compound  space group  case  method  remark  atomic volume [Å3/atom]  measured
In2SSe2  #164  under biaxial strain of -2% in the (0001) plane  PET-OMat-S+D3(BJ) (machine-learned potential)  -  23.7  -
WNbTaC3  #156  ε_[0001] = -1.5%, uniaxial  GGA-PBEsol  -  10.6  -
Sn4Ge2SeTe5  #156  under biaxial strain of +3% in the (0001) plane  GGA-PBE  -  31.4  -
CoMgO2  #166  at p = 2 GPa  GGA-PBEsol  -  9.1  -
wurtzite indium antimonide  -  under biaxial strain of -2% in the (0001) plane  PET-OMAD-S (machine-learned potential)  -  33.7  unstrained InSb (F-43m): volume = 34.12 Å³/atom (diffraction)
ZnMg3O4  #166  -  revPBE+D3(BJ)  doubtful: the cell isn't fully relaxed  9.6  -
TiZrBa2O6  #123  under biaxial strain of -3% in the (001) plane  rigid-ion Morse (force field)  -  13.3  -
GeSiO4  Cmmm  +1% uniaxial strain along [100]  GGA-PBE  -  8.9  -
rock-salt SrO  Fm-3m  -  PBE+D3  -  17.2  volume = 17.01 Å³/atom (diffraction)
W2Ti2Si3Ge  Pmm2  -  GGA-PBEsol  -  14.6  -
Zr2SnO6  #5  -  GGA-PBEsol  -  23.7  -
NbW7  #115  ε_[100] = +1.6%, uniaxial  LAK  -  16.8  -